DFT results

- scheelite-type WCaO4: MS1 formation energy per atom -2.69 eV per atom; vs observed: formation enthalpy = -392.5 kcal/mol (298 K)
- B11 TiAg [P4/nmm]: TM formation energy per atom -0.05 eV per atom; vs observed: formation enthalpy = -3.199 kJ/mol (powder, direct synthesis calorimetry)